Simulation summary

hybrid DFT (HSE06) run on ZrTiZn2Si4 in #99, in the unit cell of ZrTiCu2Si4 finished: theoretical E_gap = 0.00 eV
vdW-DF run on Na2HfI6 in #148 (remark: doubtful) finished: me* = 1.82 m_e
DFT (PBEsol) run on Sc5YO9 in P31m (remark: without LO-TO splitting) finished: highest Γ-point phonon frequency = 621 1/cm
DFT (PBEsol) run on Li3Cl2At in #44 finished: ΔHf = -1.61 eV/atom
DFT (r2SCAN) run on YLiGa in #194, at 4 GPa finished: mean density of states in a window of roughly ±0.2 eV centred on EF = 0.915 states/eV per atom
DFT (PBEsol) run on Sc2HfC2 in #71 finished: V/N = 14.9 Å^3/atom
DFT (r2SCAN) run on Sr2CdAsSb in Cmc21, +1.5% biaxial strain in the (010) plane, other dimensions held finished: lowest optical phonon frequency at Γ (imaginary shown as negative) = 50.66 1/cm
SevenNet-0 (machine-learned potential) run on HfRhIrSn in F-43m (remark: without LO-TO splitting) finished: highest Γ-point phonon frequency = 128 1/cm
hybrid DFT (HSE06) run on MnP-type PtGe in #62, under biaxial strain of +3% in the (001) plane finished: theoretical E_gap = 0.00 eV [experiment: unstrained PtGe (Pnma): band gap 0 eV (a metal, no gap)]
HSEsol run on Sc2HfIr2 in #164 finished: mean density of states in a window of roughly ±0.2 eV centred on EF = 0.482 states/eV per atom
HSE06+BSE run on orthorhombic BeSiN2 in Pna21, at 5 GPa finished: n(589 nm) with excitonic effects = 2.153
rVV10 run on HfSnSe2Te2 in #164 finished: mean density of states in a window of roughly ±0.2 eV centred on EF = 0.396 states/eV per atom, Hill-averaged shear modulus GH = 11.61 GPa, Hill-averaged Young's modulus = 30.78 GPa, elastic stiffness c11 = 72.44 GPa, elastic stiffness c12 = 26.31 GPa, elastic stiffness c13 = 13.04 GPa
PET-MAD-S 1.6 (machine-learned potential) run on Zr2TiAg in #131 finished: bulk modulus B0 = 102 GPa
DFT (LDA) run on chalcopyrite ZnSnN2, at 2.5 GPa finished: V/N = 13.0 Å^3/atom
DFT (r2SCAN) run on VSnO4 in #65 finished: maximum spin magnetic moment on a single atom = 0.884 Bohr magnetons
hybrid DFT (HSE06) run on MgGa3 in #139 finished: mean density of states in a window of roughly ±0.2 eV centred on EF = 0.319 states/eV per atom, mean Fermi speed = 14.23 10⁵ m/s
optPBE-vdW run on ZrTi2Ru in #99 finished: mean density of states in a window of roughly ±0.2 eV centred on EF = 1.337 states/eV per atom, mean Fermi speed = 2.708 10⁵ m/s
DFT (LDA) run on bcc Mo, under biaxial strain of -0.8% in the (111) plane finished: mean density of states in a window of roughly ±0.2 eV centred on EF = 0.621 states/eV per atom, mean Fermi speed = 8.230 10⁵ m/s, ħω_p (directional average) = 9.187 eV, in-plane Drude plasma frequency = 9.200 eV, Drude plasma energy ħω_p along the c axis = 9.162 eV, direction-averaged resistivity scaling figure of merit (ρ0λ) = 5.576 10⁻¹⁶ Ω m² [experiment: Mo (Im-3m): product of resistivity and mean free path 7.7 10⁻¹⁶ Ω m² (film, 295 K, by Fuchs' model, Fuchs-Sondheimer fit of resistivity against thickness); unstrained Mo (Im-3m): plasma energy 5.78 eV (from infrared Drude fit, optical), plasma energy 7.46 eV (by Drude fit to optical constants), plasma energy 7.5 eV]
hybrid DFT (HSE06) run on HfZrO4 in Pmn21, +1.5% uniaxial strain along [100] finished: theoretical min. direct gap = 4.845 eV
PET-OMAD-S (machine-learned potential) run on Pb3Sn3S2Se4 in #164, uniaxial strain ε = +2.25% along [1-100] finished: V/N = 26.6 Å^3/atom
GW (G0W0 from r²SCAN) run on RbSnSe2F in #11 finished: theoretical min. direct gap = 2.297 eV
hybrid DFT (HSE06) run on GaIn4N5 in #119, in the unit cell of ScIn4N5 finished: theoretical min. direct gap = 0.624 eV [experiment: Ga0.2In0.8N (alloy, P63mc): band gap 0.98 eV (film, 10 K, photoluminescence)]
hybrid DFT (HSE06) run on Sc4HfTiIn6 in #139 (remark: doubtful) finished: ΔHf = -0.44 eV/atom
DFT (r2SCAN) run on Y2TaNbSe8 in #5 finished: average Y-site bond length (8 nearest neighbors) = 2.967 Å